DFT-PBEsol predicts that Ga4SbAs3 (P-43m) (on the lattice of In4SbAs3) has a bulk modulus B_0 of 19 GPa. WC predicts that MnS (P63/mmc) (at 6 GPa) has a theoretical E_gap of 0.00 eV. DFT-PBEsol predicts that V (Im-3m) (at 3 GPa) has a volume per atom of 12.8 A^3/atom. As measured, V (Im-3m) at ambient pressure has a volume of 13.88 Å³/atom (diffraction). rigid-ion Morse (force field) gives Si₃GeO₈ (Pmmm) (+1% axial strain in the [100] direction) a volume per atom of 8.6 A^3/atom. rigid-ion Morse (force field) predicts that MgZnSiO₄ (Imma) (-0.8% equibiaxial strain in (001)) has a strain energy of 0.741 meV per atom and a mean in-plane stress σ_∥ (positive = tensile) of -1.526 GPa. DFT-PBEsol gives Ag₃AuCu₂Sn₂ (Amm2) (-0.75% equibiaxial strain in (001)) a d_max from Cu to its first coordination shell of 3.218 angstrom and a (001) out-of-plane strain of 1.149 %. DFT-PBEsol gives Cs4Au6S5 (P31m) (+4.5% biaxial strain in the (0001) plane) an orientationally averaged effective hole mass (harmonic average) of 2.292 m0, a strain energy of 6.907 meV per atom and a mean in-plane stress σ_∥ (positive = tensile) of 0.775 GPa. DFT-PBE predicts that LiZnPS₄ (I4̄) (under 0.5 GPa) has a Voigt–Reuss–Hill shear modulus of 15.68 GPa, an aggregate Young's modulus Y (VRH) of 40.40 GPa, an elastic modulus C11 of 49.36 GPa, an elastic modulus C12 of 16.14 GPa and an elastic modulus C13 of 27.91 GPa.